| crystal | space group | system | method | remark | result | experiment |
|---|---|---|---|---|---|---|
| NbAu2 | #191 | under an applied pressure of 12 GPa | vdW-DF-cx | without LO-TO splitting | highest zone-center phonon 199 cm⁻¹ | - |
| PtAl4Ge | #123 | - | HSE | - | computed band gap 0.0 eV | - |
| CsBC | P63/mmc | - | HSEsol | - | computed band gap 0.3 eV | - |
| La2InSbTe6 | #8 | - | r²SCAN+D3(BJ) | doubtful | electron effective mass 0.45 electron masses | - |
| Mg3CdTe4 | #215 | under an applied pressure of 4 GPa | M11 | - | computed smallest direct gap 7.332 eV | Mg3CdTe4 (alloy, F-43m): band gap 2.8 eV (film) |
| NaSbTe2 | #12 | - | r²SCAN | - | volume 32 Å³ per atom | - |
| Y2ZnIn | #123 | [001] axis strained uniaxially by -2.4% | GGA-PBEsol | - | density of states within about 0.2 eV of the Fermi level 0.718 states/eV per atom; mean Fermi velocity 3.025 10⁵ m/s; energy relative to the unstrained cell 2.066 meV/atom; uniaxial stress, positive in tension -1.369 GPa | - |
| SnSe2 | #122 | cell parameters taken from GeSe2 | GGA-PBEsol | - | lowest optical phonon at the zone centre (negative if imaginary) 42.17 cm⁻¹ | - |
| Ra2LaMoO6 | #225 | - | PET-MAD-S 1.6 (machine-learned potential) | - | volume 16 Å³ per atom | - |
| In3Bi2 | P-3m1 | on the lattice of In3Sb2 | SOGGA11 | - | density of states within about 0.2 eV of the Fermi level 0.367 states/eV per atom | - |
| CrGe2 | #180 | - | SevenNet-l3i5 (machine-learned potential) | - | formation energy 0.0 eV per atom | - |
| Li3InAl2S6 | #82 | - | r²SCAN | - | electron effective mass 0.48 electron masses | - |
| K2NaLiSSe | #25 | +1% equibiaxial strain in (100), other strain components zero | r²SCAN | without LO-TO splitting | highest zone-center phonon 297 cm⁻¹ | - |
| AgHg2AlTe4 | I-42m | at 6 GPa | GGA-PBEsol | - | volume 29 Å³ per atom | - |
| Li2H6PtO6 | #147 | -2.25% equibiaxial strain in (0001), other strain components zero | GW (G0W0 from HSE06) | - | computed smallest direct gap 6.140 eV | - |
| GaAlNP | Pmn21 | - | MACE-MPA-0 (machine-learned potential) | without LO-TO splitting | highest zone-center phonon 522 cm⁻¹ | - |